First-principles data

| compound | symmetry | case | observed | functional | remark | result |
|---|---|---|---|---|---|---|
| WMo2C3(11-20) surface | P-6m2 | 8.6 Å thin film | - | DFT-PBE | - | computed band gap 0.0 eV |
| ordered Sn0.5Si0.5O2 | Cmmm | substitutional N impurity at the O site (N_O) (4-fold site), 12.5% N doping | - | DFT-r2SCAN | - | net spin moment of the cell 1 μB |
| δ-HfN(0 0 1) surface | - | 6.7 Å thin film | HfN (Fm-3m): work function 3.7 eV | BLYP | - | work function 1.6 eV |
| Ti4Nb3Al9 | P4/mmm | Zr substituting for Ti (site 3 of 3), 1 in 8 | - | PET-MAD-S 1.6 (machine-learned potential) | - | substitution energy -0.1 eV |
| AlBN2 | P3m1 | Pb substituting for Al, 1 in 9 | - | DFT (LDA) | doubtful: it includes the strain energy of another functional's geometry | substitution energy 8.7 eV |
| In2Ga2S3Se | P3m1 | neutral interstitial S (S_i), 32-atom supercell | - | HSE06@PBE | - | computed widest gap near the Fermi level 1.553 eV; computed gap between filled and empty levels 1.553 eV |
| HfSiO4 | F-43m | substitutional In impurity at the Si site (In_Si), site fraction 1/4 | - | DFT-PBEsol | - | net spin moment of the cell 1 μB; largest spin moment on one atom 0.084 μB |
| AlN | - | two-dimensional (2D) nanosheet | - | HSE06+D3(BJ) | - | computed widest gap near the Fermi level 4.049 eV; computed gap between filled and empty levels 4.049 eV |
| ordered Mg0.25Zn0.75S(11-20) surface | P3m1 | 7.7 Å thin film | Mg0.25Zn0.75S (alloy, P63mc): band gap 3.95 eV (film, 300 K, optical transmission) | HSE06@PBE | - | computed smallest direct gap 4.019 eV |
| alpha-PbO2-type GeO2(1 0 0) surface | - | 8.6 Å thin film | - | MACE-MPA-0 (machine-learned potential) | - | surface energy 1.4 J/m² |
| Ru2ZnGe(1 1 0) surface | P4/mmm | 6.3 Å thin film | - | SevenNet-l3i5 (machine-learned potential) | - | surface energy 1.7 J/m² |
| SnSi2C3(1 0 0) surface | Imm2 | 8.1 Å thin film | - | PET-MAD-S 1.6 (machine-learned potential) | - | surface energy 2.4 J/m² |